Calculated properties

r2SCAN+rVV10 run on Li2Ce4N4S3 [R3m] finished: V/N = 16.9 A^3/atom
DFT (r2SCAN) run on Br2LaO2Y [P4mm] finished: V/N = 22.0 A^3/atom
DFT (r2SCAN) run on phosphorus oxynitride (PON) [Cc] finished: V/N = 12.6 A^3/atom
r2SCAN+rVV10 run on NaCl-type strontia finished: V/N = 17.0 A^3/atom; vs measured: volume 17.19 Å³/atom (298 K, diffraction)
vdW-DF3-opt2 run on BiBrCl6 [C2] finished: V/N = 30.9 A^3/atom
DFT (r2SCAN) run on Cu4IrZn [Cmmm] finished: V/N = 12.3 A^3/atom
DFT (r2SCAN) run on antiperovskite Ca3NSb finished: V/N = 22.8 A^3/atom; vs measured: volume 22.87 Å³/atom (diffraction)
DFT (r2SCAN) run on AlPt2Zr [Fm-3m] finished: V/N = 16.8 A^3/atom
DFT (r2SCAN) run on KO8Sr5Ta [I4mm] finished: V/N = 16.5 A^3/atom
DFT (r2SCAN) run on Y3AsS3 [Pm-3m] finished: V/N = 25.0 A^3/atom
DFT-PBE run on CoTh [Cmcm] finished: V/N = 20.7 A^3/atom; vs measured: volume 21.16 Å³/atom (diffraction)
DFT-PBE run on Mo3NbP4Sr2 [P4_2/mcm] finished: V/N = 20.1 A^3/atom